We ran MACE-MPA-0 (machine-learned potential) on Nb3TiSi2Sn2 (space group P-6m2) and found that its heat of formation is -0.26 eV/atom.
When Cr$_{2}$Pd$_{3}$Pt$_{5}$ (space group Pm) (FM state) is calculated with OFR2, the magnetic moment per atom is 0.57 μB per atom.
We ran hybrid DFT (HSE06) on GeS$_{10}$SiTl$_{4}$ (space group P1) and found that its effective mass of electrons is 0.27 m_e.
When BiSb$_{3}$Y$_{4}$ (space group Cmmm) is calculated with DFT (r2SCAN), the crystal density is 6.359 g/cm^3 and the average nearest-neighbour interatomic distance is 3.109 Å.
We ran WC on FeSiAl (space group I4mm) and found that its magnetic moment per atom is 0.30 μB per atom.
When HfN$_{4}$Zr$_{3}$ (space group C2/m) (uniaxial strain ε = +0.75% along [100]) is calculated with vdW-DF2, the mean atomic volume is 12.8 Å³/atom.
We ran rev-vdW-DF2 on Hf$_{2}$S$_{2}$Se$_{8}$Sn$_{3}$ (space group P3m1) ((0001) plane strained biaxially by +4.5%) and found that its mean atomic volume is 26.3 Å³/atom.
When AlCoLa$_{2}$O$_{6}$ (space group R-3) is calculated with MACE-MPA-0 (machine-learned potential) (remark: without LO-TO splitting), the highest-frequency Γ mode without LO–TO splitting is 515 cm-1.
We ran DFT (r2SCAN) on Br$_{6}$CoPt (space group C2/m) (AFM, alternating (001) planes) (remark: doubtful: it includes the strain energy of another functional's geometry) and found that its energy relative to the ferromagnetically initialized state is -1.82 meV per Co atom.
When Bi$_{2}$GeSe$_{4}$ (space group R-3m) is calculated with PET-OMat-S (machine-learned potential), the lowest q = 0 optical phonon frequency ν$_{opt}$ (minus sign if imaginary) is 23.74 cm-1.
We ran DFT (r2SCAN) on an isolated sheet of Br$_{2}$CoCrS$_{2}$ (uniaxial strain ε$_{xx}$ = +2%, x ∥ shortest lattice vector) and found that its valence band maximum below the vacuum level is 6.21 eV.
We ran PET-OMAD-S (machine-learned potential) on Ge2S3Se (space group Pm) (remark: doubtful: it includes the strain energy of another functional's geometry) and found that its heat of formation is -0.26 eV/atom.
We ran hybrid DFT (HSE06) on CaSrTe$_{4}$ (space group P4/nbm) and found that its onset energy of strong light absorption (abs. coeff. 10/μm) is 2.316 eV, its R(589 nm) is 31.39 %, its refractive index at 589 nm is 3.546, its refractive index at 193 nm is 2.018 and its k at 193 nm is 2.180.
We ran PET-OMat-S+D3(BJ) (machine-learned potential) on Ag$_{2}$SeSiTe$_{2}$ (space group Cmc2$_{1}$) (remark: without LO-TO splitting) and found that its highest-frequency Γ mode without LO–TO splitting is 387 cm-1.
We ran SevenNet-0 (machine-learned potential) on GeNi$_{2}$Pd$_{2}$Sn (space group C2/m) and found that its lowest q = 0 optical phonon frequency ν$_{opt}$ (minus sign if imaginary) is 54.15 cm-1.
When Ir4CuNi3 (space group Fmm2) is calculated with DFT (r2SCAN), the density of electronic states g(E) within roughly 0.4 eV on either side of the Fermi level is 1.229 states/eV per atom.
When CrIrO$_{8}$Sc$_{2}$ (space group Cmmm) is calculated with DFT (r2SCAN), the calculated VBM–CBM gap is 0.00 eV.
We ran PET-OMat-S+D3(BJ) (machine-learned potential) on Ca$_{2}$MnO$_{6}$Sb (space group C2/m) (remark: not the ground state) and found that its lowest q = 0 optical phonon frequency ν$_{opt}$ (minus sign if imaginary) is 80.15 cm-1.
We ran DFT-PBEsol on C$_{5}$TaTi$_{4}$ (space group I4/m) and found that its density of electronic states g(E) within roughly 0.2 eV on either side of the Fermi level is 0.225 states/eV per atom.
We ran DFT-PBEsol on Ni4Co2AuIn3 (space group Pm) (+1.5% biaxial strain in the (001) plane) and found that its mean atomic volume is 15.2 Å³/atom.
We ran vdW-DF2 on V3PdCu (space group I4mm) (+3% biaxial strain in the (001) plane) and found that its density of electronic states g(E) within roughly 0.2 eV on either side of the Fermi level is 0.895 states/eV per atom.
When VFe6Ni7 (space group P4/mmm) is calculated with DFT-PBEsol, the heat of formation is -0.07 eV/atom.
When CoNi$_{3}$Pt$_{3}$ (space group Imm2) is calculated with r2SCAN-L, the magnetic moment per atom is 0.73 μB per atom.
We ran r2SCAN+rVV10 on AgCu$_{3}$In$_{2}$Ni$_{2}$ (space group R3m) and found that its density of electronic states g(E) within roughly 0.2 eV on either side of the Fermi level is 0.416 states/eV per atom.
When Mg2Pt2ZnIn (space group P-4m2) is calculated with hybrid DFT (HSE06), the heat of formation is -0.61 eV/atom.
When C12H10Cl2HgN2O4 (P-1) at ambient pressure is measured, the volume is 11.63 Å³/atom (298 K, diffraction). When C12H10Cl2HgN2O4 (space group P-1) (at 1 GPa) is calculated with HSE06+D3, the mean atomic volume is 10.6 Å³/atom.
When La$_{2}$LiNbO$_{6}$ (space group R3) is calculated with DFT-PBEsol, the mean atomic volume is 12.4 Å³/atom.
When CCo$_{6}$Hf$_{2}$ (space group Fm-3m) is calculated with DFT (r2SCAN), the c$_{44}$ is 132.4 GPa, the largest local spin magnetic moment μ$_{spin}$ is 0.459 μB, the Poisson's ratio (Hill) is 0.288, the speed of sound (longitudinal, polycrystalline) is 5.721 km/s, the polycrystalline transverse sound velocity is 3.121 km/s and the Θ$_{D}$ (elastic) is 460.1 K.
When BaHgPbSr (space group F-43m) is calculated with DFT (r2SCAN), the bulk modulus B$_{0}$ is 30 GPa.
When Sc6MgZnO2 (space group Fm-3m) is calculated with r2SCAN+D3(BJ), the calculated VBM–CBM gap is 0.00 eV.
We ran DFT (r2SCAN) on InO$_{4}$V-V ((100) plane strained biaxially by +2%) (remark: doubtful) and found that its effective mass of electrons is 2.61 m_e.
When CrMoN$_{4}$V$_{2}$ (space group P-3m1) is calculated with SCAN+rVV10, the mean atomic volume is 8.7 Å³/atom.